Calculated properties

NNaO2 (space group Pmmn, No. 59) by r²SCAN → mean atomic volume 13.2 A^3/atom [measured: NNaO2 (Imm2): volume 13.00 Å³/atom (30 K, diffraction)]
EuCu3Mn4O12 (space group Im-3) by r²SCAN → mean atomic volume 9.5 A^3/atom
stannite Cu2HgSiTe4 (space group I-42m) by HSEsol → mean atomic volume 27.2 A^3/atom
Fe2Hf3O13Ta2 (space group P1, No. 1) by PBE → mean atomic volume 13.6 A^3/atom
Li6Cd3As4 (space group P-42m) by r²SCAN → mean atomic volume 18.6 A^3/atom
Al2InPt2 (space group P63/mmc, No. 194) by r²SCAN → mean atomic volume 18.4 A^3/atom
Cr2CsF6 (space group C2/m, No. 12) by r²SCAN+U → mean atomic volume 16.0 A^3/atom
As2Cd3SnTe2 (space group Pmc21, No. 26) by PBEsol → mean atomic volume 31.6 A^3/atom
KLaO6Tc2 (space group Pmma, No. 51) by r²SCAN → mean atomic volume 12.4 A^3/atom
O4SSeZr3 (space group P4mm, No. 99) by r²SCAN+D4 → mean atomic volume 13.9 A^3/atom
B4Rh5 (space group P63/mmc, No. 194) by r²SCAN → mean atomic volume 10.8 A^3/atom [measured: volume 10.72 Å³/atom (diffraction)]
RbCaZr2F11 (space group Cm) by r²SCAN → mean atomic volume 15.4 A^3/atom
Bi3IrI2 (space group C2/m) by r²SCAN+rVV10 → mean atomic volume 32.4 A^3/atom
BiMnO3 (space group C2/c, No. 15) by HSE06 → mean atomic volume 12.5 A^3/atom
Li3O4V (space group P2/c, No. 13) by PBE → mean atomic volume 8.7 A^3/atom [measured: Li3O4V (Pmn21): volume 10.65 Å³/atom (diffraction)]
CuK2P (space group Cmcm, No. 63) by PBE → mean atomic volume 26.9 A^3/atom
Ba4MnFe3O12 (space group Im-3) by PBE → mean atomic volume 12.5 A^3/atom
PPbPt3 (space group P4/nmm, No. 129) by r²SCAN+rVV10 → mean atomic volume 17.9 A^3/atom
RbLa2TaO6 (space group P-31m) by HSE06 → mean atomic volume 22.4 A^3/atom
As2Cs2Ge (space group Ibam, No. 72) by r²SCAN+rVV10 → mean atomic volume 36.2 A^3/atom
FTl (space group P63/m, No. 176) by r²SCAN+rVV10 → mean atomic volume 23.5 A^3/atom [measured: FTl (Pma2): volume 21.63 Å³/atom (diffraction)]
O3TaTl (space group I41md, No. 109) by r²SCAN → mean atomic volume 15.1 A^3/atom
Cl2H2N2O6 (space group P21/c, No. 14) by r²SCAN+D4 → mean atomic volume 14.0 A^3/atom
Al9Co3Er2 (space group Cmcm, No. 63) by r²SCAN → mean atomic volume 15.3 A^3/atom